Computed values

In experiments on unstrained Zr3GeO8 (I-42m), a = 5.005, c = 10.452 Å (diffraction). According to HSE, Zr3GeO8 (I-42m, No. 121) (+0.8% uniaxial strain along [001]) has a lattice parameter a of 4.995 Å, a c of 10.54 Å, a density of 5.990 g/cc, a ⟨dNN⟩ of 1.940 Å, a minimum distance from Zr to its nearest neighbors of 2.040 Å and a distance from zirconium to the furthest atom in its first coordination sphere of 2.227 Å. According to MACE-MPA-0 (machine-learned potential), Pt4Sr3BaTe4 (C2/m, No. 12) (-0.5% uniaxial strain along [010]) has a volume per atom of 27.6 A^3/atom. According to GGA-PBEsol, NiMnSb2 (P-3m1, No. 164) (remark: not the ground state) has a magnetization M of 0.66 Bohr magnetons per atom. At the AM05 level, InP3N4 (Cm, No. 8) shows a volume per atom of 13.7 A^3/atom.